monoclinic F7SrTa (P21/m, no. 11), Cl substitutional on F (site 3 of 5), 1 in 28 / DFT-r2SCAN / lattice parameter along the a axis 4.931 angstrom / b-axis lattice constant 7.265 angstrom / c-axis length 6.795 angstrom / average distance from the dopant site to its nearest neighbor 2.389 angstrom / lattice volume change on a per-atom basis 3.171 %
monoclinic AlGa3InP5 (Cm, no. 8) / DFT-PBEsol / V/N 21.1 A^3/atom
orthorhombic Ga4NP3 (Pmm2, no. 25), Se substitutional on P (site 2 of 2), 1 in 12 / DFT-HSE06 / theoretical max. energy gap near E_F 0.696 eV / theoretical energy gap between occupied and unoccupied states 0.000 eV
Sc6GeS5 (C2/m) / HSE12s / density of states N(E) averaged over approximately E_F ± 0.4 eV 0.368 states/eV per atom
trigonal AuIr2La3Mg3 (P31m, no. 157), neutral Mg self-interstitial, 27-atom cell, from the pure elements / DFT-HSE06 (remark: doubtful: it includes the strain energy of another functional's geometry) / ΔE_f 2.85 eV
(001) tetragonal vanadium(III) oxyfluoride surface (P41212, no. 92), 9.1 Å film / DFT-HSE06 / specific surface energy 1.44 J/m^2
(100) tetragonal Ga2HfTi2 surface (P4/mbm, no. 127), 7.2 Å film / r2SCAN+SOC / specific surface energy 2.20 J/m^2
(100) tetragonal Ge4Sn surface (I41/a, no. 88), 9.2 Å film, hydrogen-capped / DFT-PBEsol / ionization potential (IP) 4.75 eV
monoclinic HfSe8SnTa2 (P2/m, no. 10), sheet, 2 layers / rVV10 / density of states N(E) averaged over approximately E_F ± 0.2 eV 0.206 states/eV per atom
rhombohedral AlInO3 (R3, no. 146), Zn substitutional on Al (site 2 of 2), 1 in 8 / BEEF-vdW / substitution energy E_sub 5.62 eV
(100) orthorhombic O5RuW surface (Pmma, no. 51), 5.8 Å film / DFT-HSE06 / density of states N(E) averaged over approximately E_F ± 0.2 eV 0.450 states/eV per atom
rhombohedral CRhTi2 (R-3m, no. 166), B substitutional on C, 1 in 7 / PET-OMat-S (machine-learned potential) / substitution energy E_sub 1.20 eV
cubic Li8S3Te (Pm-3m, no. 221) / PET-OMat-S (machine-learned potential) / speed of sound (shear waves, polycrystal) 3.418 km/s / Debye temperature (elastic) 434.2 K
La3Pd2CuIn3 (P-62m) / DFT-PBEsol / V/N 23.0 A^3/atom
orthorhombic Ca3Ge2La (Pmc21, no. 26) / DFT-PBEsol / bulk modulus 41 GPa
orthorhombic CuS3SnY (Ama2, no. 40), Cd substitutional on Cu, 1 in 6 / SevenNet-l3i5 (machine-learned potential) / substitution energy E_sub 0.21 eV
ScPdGa (P-6m2), (11-20) surface, 13.1 Å film / DFT-PBEsol / specific surface energy 1.70 J/m^2
tetragonal AuFeZn (P4/nmm, no. 129), Al substitutional on Fe, 1 in 8 / PBEsol+DMFT / largest lasting magnetic moment of any d shell in the paramagnetic regime 1.976 μB / max. d-shell μ_inst 2.404 μB
n = 2 Ruddlesden–Popper O7Sr3Ti2, Sn substitutional on Ti, 1 in 8 / GW (G0W0 from HSE06) / theoretical max. energy gap near E_F 3.926 eV / theoretical energy gap between occupied and unoccupied states 3.926 eV [measured: undoped O7Sr3Ti2 (I4/mmm): optical gap = 3.22 eV (taken as an indirect gap, at an unstated temperature, by photocurrent spectroscopy)]
β-cobalt aluminide / DFT-r2SCAN / density of states N(E) averaged over approximately E_F ± 0.4 eV 0.459 states/eV per atom / Voigt–Reuss–Hill shear modulus 139.9 GPa / polycrystalline Young's modulus (Hill) 340.3 GPa / elastic stiffness coefficient c11 349.4 GPa / elastic stiffness coefficient c12 124.6 GPa / elastic stiffness coefficient c44 162.0 GPa [measured: Young's modulus = 300 GPa (B2, 250 K)]
hexagonal cadmium oxide (P63/m, no. 176) / DFT-r2SCAN / V/N 19.9 A^3/atom [measured: CdO (Fm-3m): volume = 12.94 Å³/atom (diffraction)]
orthorhombic Ge6Nb2Ta (C222, no. 21) / DFT-r2SCAN / ΔH_f -0.29 eV/atom
rhombohedral C5HfTa2V2 (R3m, no. 160), N substitutional on C (next to 3 Hf and 3 Ta), 1 in 20 / DFT (LDA) / density of states N(E) averaged over approximately E_F ± 0.4 eV 0.403 states/eV per atom
(100) tetragonal Br5InNa4 surface (I4/m, no. 87), 4.8 Å film / sX-LDA / ionization potential (IP) 5.06 eV
orthorhombic Cd2HgSe3 (Imm2, no. 44), Li substitutional on Hg, 1 in 5 / DFT-r2SCAN / theoretical max. energy gap near E_F 0.772 eV / theoretical energy gap between occupied and unoccupied states 0.000 eV
monoclinic Al2GaHf3PdRh2 (Cm, no. 8) / DFT-HSE06 / density of states N(E) averaged over approximately E_F ± 0.4 eV 0.280 states/eV per atom
(010) orthorhombic MoNbW3 surface (Fmm2, no. 42), 6.7 Å film / DFT-r2SCAN / workfunction 4.81 eV
(100) orthorhombic AlGa2Sb3 surface (Cmc21, no. 36), 6.5 Å film / DFT-HSE06 / specific surface energy 0.48 J/m^2
MgBeZn2Te4 (P3m1) / DD-RSH-CAM / theoretical max. energy gap near E_F 3.010 eV / theoretical energy gap between occupied and unoccupied states 3.010 eV
(311) cubic Ag3Pt surface (Pm-3m, no. 221), 4.8 Å film / DFT-r2SCAN / average nearest-neighbour interatomic distance 2.707 angstrom / extent of the slab's atomic coordinates along the surface normal 3.841 angstrom / minimum nearest-neighbour distance 2.530 angstrom
monoclinic IrZnZr2 (P21/m, no. 11) / optB88-vdW (remark: doubtful: it includes the strain energy of another functional's geometry) / ΔH_f -0.67 eV/atom
Co2Pd3 (R-3m), (10-11) surface, 9.2 Å film / N12 / density of states N(E) averaged over approximately E_F ± 0.2 eV 1.397 states/eV per atom / spin polarisation near the Fermi level -50.97 % / largest on-site spin moment 1.845 μB